First-principles data

* ordered P₂Se₂.₇₅S₀.₂₅ (space group P1): HSE06+D3(BJ) theoretical smallest direct gap 2.719 eV
* Au5Sn (space group R32): PBEsol volume 18 Å³/atom; vs lab value: volume 17.88 Å³/atom (diffraction)
* Sr2BiTaO6 (space group Fm-3m), on the lattice of Ba2BiTaO6: r2SCAN theoretical band gap 2.8 eV
* ordered K₂PtTe₁.₅Se₀.₅ (space group Cm), ε_biax = +0.8% in the (100) plane: MACE-MPA-0 (machine-learned potential) energy relative to the unstrained cell 0.742 meV/atom, mean in-plane stress, positive in tension 0.458 GPa
* TaHf₇ (space group I4/mmm): PBEsol (remark: doubtful: the cells may differ in a second way, such as a distortion that only some of them made, so their differences needn't come from the stated change) density of states within about 0.2 eV of the Fermi level 1.546 states/eV per atom
* La₃Ru₂Ge₃ (space group C2/m), cell parameters taken from La₃Ru₂Sn₃: r²SCAN+SOC density of states within about 0.2 eV of the Fermi level 0.398 states/eV per atom
* AuInSe2 (space group R-3m): vdW-DF2 volume 32 Å³/atom
* LaHgSbS (space group R3̄m): MACE-MPA-0 (machine-learned potential) shear modulus (Hill average) 12.10 GPa, Young's modulus (Hill average) 33.65 GPa, elastic constant C11 78.50 GPa, elastic constant C12 55.19 GPa, elastic constant C13 31.31 GPa, elastic constant C33 73.59 GPa